{"compound": "CMoN₂Ta₂", "space_group": "Amm2", "system": "(0 1 0) slab, 4.5 Å thin film", "method": "DFT (PBEsol)", "average DOS within approximately ±0.2 eV of the Fermi level [states/eV per atom]": 0.982}
{"compound": "InRu", "space_group": "Pm-3m", "system": "Ti_{In}, site fraction 1/16", "method": "DFT (PBEsol)", "remark": "doubtful", "average DOS within approximately ±0.4 eV of the Fermi level [states/eV per atom]": 0.872}
{"compound": "L12 AlZr₃", "system": "(1 1 1) slab, 5.0 Å thin film", "method": "DFT-LDA", "average DOS within approximately ±0.2 eV of the Fermi level [states/eV per atom]": 1.968}
{"compound": "ε-Cu3Sn", "space_group": "Pmmn", "method": "DFT (PBEsol)", "lattice parameter along the a axis [Å]": 4.272, "b-axis length [Å]": 5.452, "c-axis length [Å]": 4.771, "density [g/cm3]": 9.246, "nearest-neighbor distance averaged over all atoms [Å]": 2.606, "shortest interatomic contact [Å]": 2.577, "lab value": "a = 4.32, b = 5.49, c = 4.74 Å (diffraction, on the paper's own axes), density = 8.9 g/cm³ (orthorhombic Cu3Ti type)"}
{"compound": "ordered Mg₀.₅Hg₀.₅Te", "space_group": "P-4m2", "method": "RPBE", "mixing enthalpy with respect to F-43m MgTe and F-43m HgTe [meV atom⁻¹]": 0.953}
{"compound": "ordered Mg₀.₅Cd₀.₂₅Zn₀.₂₅Te", "space_group": "Cm", "system": "neutral V_{Te} (next to 1 Cd, 2 Mg and 1 Zn), supercell of 32 atoms", "method": "DFT (PBE)", "average outward breathing displacement of the defect's nearest neighbours [Å]": -0.145, "maximum host-atom displacement Δr_max [Å]": 1.542}
{"compound": "PtBiSb", "space_group": "R3", "system": "In substituting for Bi (site 1 of 2), 12.5% In", "method": "DFT (PBEsol)", "average DOS within approximately ±0.4 eV of the Fermi level [states/eV per atom]": 0.357}
{"compound": "wurtzite ZnS", "space_group": "P63mc", "system": "(11-20) surface, 5.7 Å film", "method": "DFT (PBEsol)", "conduction band minimum below the vacuum level [eV]": 3.44, "lab value": "ZnS (cubic, F-43m): electron affinity = 3.9 eV (298 K)"}
{"compound": "AlC₂V", "space_group": "P6₃mc", "system": "(10-10) slab, 5.7 Å thin film", "method": "DFT-LDA", "remark": "doubtful: it includes the strain energy of another functional's geometry", "γ_surf [J m-2]": 1.90}
{"compound": "ordered ZnS₀.₅Se₀.₅", "space_group": "P-4m2", "system": "Cl_{Se}, +3% (001) epitaxial strain, dopant fraction 1/8", "method": "DFT (PBE)", "lattice parameter along the a axis [Å]": 4.073, "c-axis length [Å]": 5.467, "average bond length at the dopant site (4 nearest neighbors) [Å]": 2.659, "volumetric strain based on volume per atom [%]": 1.397}
{"compound": "NiSe₅Ta₂", "space_group": "Cmcm", "method": "DFT (PBE)", "average DOS within approximately ±0.4 eV of the Fermi level [states/eV per atom]": 0.264}
{"compound": "SSeSn", "space_group": "P3m1", "system": "isolated sheet, 3L", "method": "r2SCAN+D3(BJ)", "remark": "doubtful", "ionization energy [eV]": 6.24}
{"compound": "TaVO5", "space_group": "Pmn21", "system": "(100) surface, 7.5 Å film", "method": "DFT (PBE)", "ionization energy [eV]": 6.84}
{"compound": "MoSeTe", "space_group": "R3m", "system": "isolated sheet, 1 layer thick", "method": "r2SCAN meta-GGA", "remark": "doubtful", "ionization energy [eV]": 5.72}
{"compound": "PbSnO2", "space_group": "Imma", "system": "(110) surface, 5.9 Å film", "method": "HSE06@PBE", "ionization energy [eV]": 4.99}
{"compound": "wurtzite Si₀.₅Ge₀.₅", "space_group": "P6₃mc", "method": "DFT (PBE)", "lattice parameter along the a axis [Å]": 3.943, "c-axis length [Å]": 6.510, "density [g/cm3]": 3.816, "nearest-neighbor distance averaged over all atoms [Å]": 2.419, "mean interatomic distance between silicon and its 4 nearest neighbouring atoms [Å]": 2.424}
{"compound": "hexagonal GeO₂", "system": "(0001) slab, 13.3 Å thin film", "method": "r2SCAN+SOC", "ionization energy [eV]": 8.75}
{"compound": "ordered AlAs₀.₇₅Sb₀.₂₅", "space_group": "Cm", "system": "(0 1 0) slab, 4.1 Å thin film", "method": "DFT (PBEsol)", "γ_surf [J m-2]": 0.61}
{"compound": "BaO₃Se", "space_group": "P2₁/m", "method": "DFT (PBEsol)", "cell volume per atom [A^3/atom]": 17.0}
{"compound": "AlAu₃Ga₂Te₆", "space_group": "Cm", "method": "PET-MAD-S 1.6 (machine-learned potential)", "speed of sound (shear waves, polycrystal) [km/s]": 1.463, "θD from elastic constants [K]": 156.6}
{"compound": "Ca₃F₈Pb", "space_group": "P4/mmm", "system": "Bi_{Pb}, site fraction 1/4", "method": "HSE03", "computed widest DOS gap near the Fermi level EF [eV]": 4.670, "computed gap between the highest occupied and lowest unoccupied levels [eV]": 0.000}
{"compound": "ordered InSe₀.₅S₀.₅", "space_group": "R3m", "method": "PBEsol+D3(BJ)", "mh* (harmonic average over directions) [m0]": 0.186}
{"compound": "Sn4SeS7", "space_group": "P3m1", "method": "PET-OMAD-S+D3(BJ) (machine-learned potential)", "shear modulus (VRH average) [GPa]": 25.52, "isotropic Young's modulus in the Voigt–Reuss–Hill (VRH) scheme [GPa]": 64.18, "maximum zone-centre vibrational frequency of the computational cell [cm-1]": 327.3, "mixing enthalpy with respect to P-3m1 SnS₂ and P-3m1 SnSe₂ [meV atom⁻¹]": 3.893, "VRH Poisson's ratio": 0.257}
{"compound": "Ag₃Cu₃N₂", "space_group": "P-4m2", "system": "Pb_{Ag} (site 2 of 2), site fraction 1/12", "method": "DFT-LDA", "remark": "doubtful", "cell spin magnetic moment [Bohr magnetons]": 0.004, "largest atomic spin magnetic moment [Bohr magnetons]": 0.002}